DFT results

Formula	Symmetry	System	experimental value	Method	Remark	Result
cubic trihafnium tetranitride	I-43d, #220	substitutional Au on the Hf site (Au_Hf), substitution level 1/12	undoped Hf3N4 (cubic Th3P4 type, I-43d): band gap 1.8 eV (nearly direct; spectroscopy combined with theory, soft X-ray spectroscopy)	hybrid DFT (HSE06)	-	calculated width of the largest electronic gap close to EF 0.438 eV; calculated electronic gap between occupied and empty levels 0.000 eV
Si6CGe5	P1, #1	neutral C-on-Ge antisite defect (C_Ge) (site 3 of 3), 36 atoms/cell	-	hybrid DFT (HSE06)	-	calculated width of the largest electronic gap close to EF 0.925 eV; calculated electronic gap between occupied and empty levels 0.925 eV
ordered In0.875Al0.125P	Fmm2, #42	-	-	DFT (r2SCAN)	-	calculated width of the largest electronic gap close to EF 1.326 eV; calculated electronic gap between occupied and empty levels 1.326 eV
GeSi4	I41/a	-	Si0.8Ge0.2 (alloy, amorphous): optical gap 1.62 eV (film, hydrogenated (a-Si1-xGex:H), glow discharge)	DFT-PBEsol	-	calculated width of the largest electronic gap close to EF 0.454 eV; calculated electronic gap between occupied and empty levels 0.454 eV
2H-MoS2	P63/mmc	-	-	RS-DDH	-	calculated width of the largest electronic gap close to EF 1.335 eV; calculated electronic gap between occupied and empty levels 1.335 eV
dibismuth triselenide (Bi2Se3)	P21/m, #11	-	Bi2Se3 (tetradymite type, R-3m): band gap 0.28 eV	hybrid DFT (HSE06)	-	calculated width of the largest electronic gap close to EF 1.494 eV; calculated electronic gap between occupied and empty levels 1.494 eV
Zn8S3Se2Te3	Pm	-	-	DD-r2SCANH	-	calculated width of the largest electronic gap close to EF 2.290 eV; calculated electronic gap between occupied and empty levels 2.290 eV
K3NaCu2As2	Pm, #6	neutral As self-interstitial (As_i), 32 atoms/cell	-	DFT (r2SCAN)	-	calculated width of the largest electronic gap close to EF 0.696 eV; calculated electronic gap between occupied and empty levels 0.000 eV
Cd2Sn3ZnO6	Cm	neutral F interstitial, 24-atom cell	-	LDA+U	-	calculated width of the largest electronic gap close to EF 0.557 eV; calculated electronic gap between occupied and empty levels 0.000 eV
KTaO3	Pm-3m	Ag substituting for Ta, 1 in 8	undoped KTaO3 (cubic perovskite, Pm-3m): band gap 3.57 eV (electroreflectance)	DFT (r2SCAN)	doubtful: the moment doesn't fit the electron count, so bands are partly filled on this k-mesh	calculated width of the largest electronic gap close to EF 1.435 eV; calculated electronic gap between occupied and empty levels 0.000 eV
Ba3Fe2O5Br2	I213, #199	substitutional N on the O site (N_O) (4-fold site), substitution level 1/10	-	hybrid DFT (HSE06)	not the ground state	calculated width of the largest electronic gap close to EF 2.603 eV; calculated electronic gap between occupied and empty levels 2.603 eV; total magnetic moment per cell 19 μB; maximum local spin moment 4.108 μB
CdZnGeO4	Cmcm, #63	-	-	r2SCAN0	-	calculated width of the largest electronic gap close to EF 4.335 eV; calculated electronic gap between occupied and empty levels 4.335 eV
orthorhombic perovskite zinc metagermanate	-	-	-	HISS	-	calculated width of the largest electronic gap close to EF 5.113 eV; calculated electronic gap between occupied and empty levels 5.113 eV
LiBaBi	P63/mmc, #194	substitutional Sn on the Bi site (Sn_Bi), substitution level 1/8	-	DFT (LDA)	-	calculated width of the largest electronic gap close to EF 0.390 eV; calculated electronic gap between occupied and empty levels 0.000 eV
distrontium stannate (Sr2SnO4)	P42/ncm, #138	substitutional Zr on the Sn site (Zr_Sn), substitution level 1/4	undoped Sr2SnO4 (Cmce): optical gap 4.6 eV (roughly, at an unstated temperature, by optical absorption)	hybrid DFT (HSE06)	-	calculated width of the largest electronic gap close to EF 4.788 eV; calculated electronic gap between occupied and empty levels 4.788 eV
Ag3Cu3P2S8	P1, #1	substitutional Co on the Cu site (Co_Cu) (site 2 of 3), substitution level 1/6	undoped Ag1.5Cu1.5PS4 (alloy, Pmn21): band gap 2.37 eV (diffuse reflectance)	r2SCAN+rVV10	-	calculated width of the largest electronic gap close to EF 0.991 eV; calculated electronic gap between occupied and empty levels 0.991 eV